Simulation summary

Li3BiTe3 (R3c) was studied in LAK, where its formation energy per atom equals -0.73 eV per atom.
Within PET-MAD-S 1.6 (machine-learned potential), fluorite-type cobalt disilicide (Fm-3m) (-1.5% equibiaxial strain in (110)) is found to have a strain energy Es of 5.500 meV/atom and a mean in-plane stress (negative in compression) of -4.907 GPa.
GaAl3B2As6 (Cm) was studied in PBE, where its electron band mass equals 0.22 m_e.
Within HSE06@PBE, Mg6CdZnSe8 (Cmmm) is found to have a theoretical minimum direct band gap of 1.119 eV.
GeSi7 (P-43m) (-3.6% equibiaxial strain in (001)) was studied in r2SCAN, where its strain energy Es equals 31.71 meV/atom and its mean in-plane stress (negative in compression) equals -7.215 GPa.
Within PBEsol, zinc silicon nitride (R3m) is found to have a formation energy per atom of -0.62 eV per atom.
MoVS4 (P-6m2) (ε_biax = -3.6% in the (0001) plane, all other strains zero) was studied in optB88-vdW, where its net magnetic moment μ equals 0.07 Bohr magnetons per atom.
L10 PdPt was studied in PBEsol, where its atomic volume equals 14.7 Å³/atom.
Within HSEsol, an ultrathin sheet of In2TeSe (+1.5% equibiaxial in-plane strain) (remark: doubtful) is found to have an electron affinity χ of 4.25 eV.
rock-salt NaF (Fm-3m) was studied in PBEsol, where its direction-averaged optical dielectric constant equals 1.884, its mean long-wavelength refractive index equals 1.373 and its extraordinary minus ordinary refractive index equals 0.000. Experiment gives it an electronic permittivity of 1.74 (rocksalt, long-wavelength electronic) and a refractive index of 1.328 (villiaumite, cubic, at 589 nm, approximate value).
An ultrathin sheet of Ni2SeTe was studied in optB88-vdW (remark: doubtful), where its vacuum work function equals 5.23 eV.
Within HSE06+D3(BJ), Pb4Te3Se (P-43m) is found to have a theoretical bandgap of 0.72 eV.
Within PBE, Ce4AuPdCu2 (Pmmm) is found to have an electronic DOS in a window of about ±0.2 eV centered on the Fermi energy of 2.339 states/eV per atom.
Within r2SCAN+rVV10, V12AlSn3 (Pmmm) (remark: doubtful) is found to have an electronic DOS in a window of about ±0.4 eV centered on the Fermi energy of 1.150 states/eV per atom.
GeSi3C3Sn (P3m1) was studied in PBE, where its atomic volume equals 14.3 Å³/atom.
Ba2YInSe5 (Cmc21) (+0.5% biaxial strain in the (001) plane) was studied in r2SCAN, where its first-shell Ba bond distance (max.) equals 3.848 Å and its strain along the (001) plane normal equals -0.480 %.
Within PBEsol, IrPt2NiAl4 (Pmm2) (lattice parameters set to IrCo2NiAl4 values) is found to have an electronic DOS in a window of about ±0.2 eV centered on the Fermi energy of 0.341 states/eV per atom.
Pt2Ni2GeSi3 (Pm) (ε_biax = +1.6% in the (100) plane, all other strains zero) was studied in PET-OMat-S (machine-learned potential), where its strain energy Es equals 6.964 meV/atom and its mean in-plane stress (negative in compression) equals 4.667 GPa.
NiAl7 (I4/mmm) (ε_biax = +3.6% in the (001) plane, all other strains zero) was studied in PBEsol, where its lowest Γ-point phonon frequency excluding acoustic modes (imaginary reported as negative) equals 26.53 cm⁻¹.
Within HSE06, Ca2SnGeF8 (P4mm) (P = 2 GPa) is found to have a theoretical minimum direct band gap of 4.662 eV.
Within PET-OMat-S (machine-learned potential), HfMo2VO8 (P-4m2) (remark: doubtful: it relaxed to a cell whose proportions differ from the given one's by over 8%) is found to have a bulk modulus of 171 GPa.
InAlNSb (R3m) was studied in WC, where its atomic volume equals 21.8 Å³/atom.
Within PBEsol, Cu2CdSiSe4 (I-4) (uniaxial strain ε = +1% along [001]) is found to have an average lateral strain of -0.399 %.
cesium silver indium chloride double perovskite was studied in optB88-vdW (remark: without LO-TO splitting), where its ω_max(Γ) equals 273 cm⁻¹. In the lab, Cs2AgInCl6 (Fm-3m) shows a highest zone-centre phonon of 298 cm⁻¹ (powder, Raman spectroscopy).
Within PBEsol, EuGeSb2 (P3m1) (lattice parameters set to EuSiSb2 values) (remark: doubtful) is found to have an electronic DOS in a window of about ±0.2 eV centered on the Fermi energy of 0.894 states/eV per atom and a spin polarization near the Fermi level of 24.71 %.
Ge2TeSe (R3m) (-3% equibiaxial strain in (0001)) was studied in PBEsol, where its lattice parameter a equals 3.925 Å, its length of lattice vector c equals 41.91 Å, its volumetric mass density equals 6.270 g/cc, its average nearest-neighbour interatomic distance equals 2.710 Å, its shortest Ge–X distance (X in the first shell) equals 2.642 Å and its first-shell Ge bond distance (max.) equals 3.095 Å.
Tb9V3RePd (Pm) was studied in PBE, where its lattice parameter a equals 9.486 Å, its lattice constant b equals 8.946 Å, its length of lattice vector c equals 9.530 Å and its conventional unit-cell parameter β equals 119.8 °.
Within MACE-MPA-0 (machine-learned potential), AgTlSe2 (P3m1) is found to have a polycrystalline shear modulus in the Voigt-Reuss-Hill approximation of 8.05 GPa, a polycrystalline Young's modulus (Hill) of 22.54 GPa, a C11 of 47.66 GPa, a C12 of 33.17 GPa, a C13 of 28.39 GPa and a C33 of 64.84 GPa.
Within PBE, MnFeAs2O6 (Cm) (-0.5% equibiaxial strain in (001)) is found to have a net magnetic moment μ of 0.83 Bohr magnetons per atom.
MnFeGe2 (P2_1) (uniaxial strain ε = -0.8% along [100]) was studied in PBE, where its theoretical bandgap equals 0.00 eV.
An ultrathin sheet of bismuth(III) sulfide (uniaxially strained by +6% along a shortest lattice vector) was studied in PBE, where its average nearest-neighbour interatomic distance equals 2.781 Å, its height difference Δz between the highest and lowest atoms equals 6.477 Å, its shortest Bi–X distance (X in the first shell) equals 2.726 Å, its first-shell Bi bond distance (max.) equals 3.037 Å and its transverse in-plane strain ε_trans equals -1.635 %.
CuInCl4 (R-3m) was studied in PBEsol, where its volumetric mass density equals 4.028 g/cc, its average nearest-neighbour interatomic distance equals 2.234 Å, its lattice parameter a equals 5.234 Å and its average distance from the Cl site to the atoms in its nearest-neighbour shell equals 2.857 Å.